Calculated properties

- shandite-type Rh3Pb2Se2, As incorporated on the Pb sublattice (6-fold site), 1 out of 8: LDA (remark: doubtful: it includes the strain energy of another functional's geometry) substitution energy 0.65 eV
- Sn2Ge2S3Te [#6]: HSE06@PBE calculated band gap 0.76 eV
- Li2TaNbO6 [R3]: PET-OMat-S (machine-learned potential) energy of mixing from LiTaO3 and LiNbO3 in the R3c structure 2.717 meV/atom
- Ti4C3 [R-3m], Zn substituting for Ti (site 2 of 2), 1 in 16: PET-MAD-S 1.6 (machine-learned potential) substitution energy 2.12 eV
- WSn2 [P6222], (0001) surface, 10.0 Å film: r2SCAN surface energy 1.00 J/m²
- ZrTaC2 [#123]: PBE lattice constant a 3.242 Å, lattice constant c 4.579 Å
- ScTaC2 [#166], (11-20) surface, film 4.8 angstroms in thickness: PBE work function 3.93 eV
- Al2Sc4InGaN8 [#65]: PBEsol mean electron effective mass 0.26 electron masses
- BaGe5 [#74], (110) surface, film 8.4 angstroms in thickness: rSCAN work function 4.13 eV
- Ge9Si11P [#8], small pair separation: SevenNet-0 (machine-learned potential) interaction energy of the pair (negative for attraction) 0.243 eV
- monoclinic GaAlO3 [#12], (100) surface, film 17.5 angstroms in thickness: HSE06@PBE calculated smallest direct gap 4.993 eV [measured: GaAlO3 (alloy, R-3c): band gap = 6.45 eV (film, XPS energy-loss onset)]
- MoW2N3 [R32], neutral W vacancy, 24-atom cell, from the pure elements: revTPSS (remark: doubtful: it includes the strain energy of another functional's geometry) formation energy -1.84 eV
- ScInAl2N4 [R-3m]: PBE elastic constant C13 82.73 GPa, elastic constant C33 468.7 GPa, elastic constant C44 122.0 GPa, Poisson's ratio (Hill average) 0.234, longitudinal speed of sound in a polycrystal 8.483 km/s, transverse speed of sound in a polycrystal 5.001 km/s
- Li2GeSeS2 [#9]: r2SCAN (remark: doubtful: it includes the strain energy of another functional's geometry) energy of mixing from Li2GeS3 and Li2GeSe3 in the Cc structure 10.60 meV/atom
- CaCl2 (calcium dichloride) [#225], (110) surface, film 11.7 angstroms in thickness: PBE (remark: doubtful: it includes the strain energy of another functional's geometry) surface energy 0.22 J/m²
- TiNbInC [#187], (11-20) surface, film 4.7 angstroms in thickness: r2SCAN (remark: doubtful: it includes the strain energy of another functional's geometry) surface energy 2.22 J/m²
- M'-YTaO4 [P2/c], (010) surface, 16.3 Å film: PBE ionization potential 7.47 eV
- MnSnGe [P4/nmm], (100) surface, 4.3 Å film: WC (remark: not the ground state) density of states within about 0.2 eV of the Fermi level 0.610 states/eV per atom, spin polarisation near the Fermi level -17.02 %, largest spin moment on one atom 3.785 μB
- NaCuSe [P4/nmm], (100) surface, 4.0 Å film: PBEsol electron affinity 2.71 eV
- Y2PS [#123]: LDA (remark: doubtful) density of states within about 0.4 eV of the Fermi level 0.293 states/eV per atom, energy of mixing from YS and YP in the Fm-3m structure -54.82 meV/atom
- Na2AgSb [#63], Ge incorporated on the Sb sublattice, 12.5% Ge substitution: PBE net spin moment of the cell 0.925 μB, largest spin moment on one atom 0.189 μB
- Ge2SSe, neutral vacancy on the Ge sublattice (5-fold site) in a sheet, 36-atom cell, chemical potentials of the pure elements: PBEsol formation energy 0.97 eV
- SiGe [#187], Al incorporated on the Si sublattice, 4.17% Al doping, +0.8% biaxial strain in the (0001) plane: PBE calculated widest gap near the Fermi level 0.313 eV, calculated gap between filled and empty levels 0.000 eV [measured: Si0.5Ge0.5 (alloy, amorphous): optical gap = 1.43 eV (film, hydrogenated a-Si,Ge:H, about 50 at.% Ge, magnetron sputtered, Tauc plot)]
- Fe2STe [#11]: PBE+D3(BJ) (remark: doubtful) volume 18.9 Å³ per atom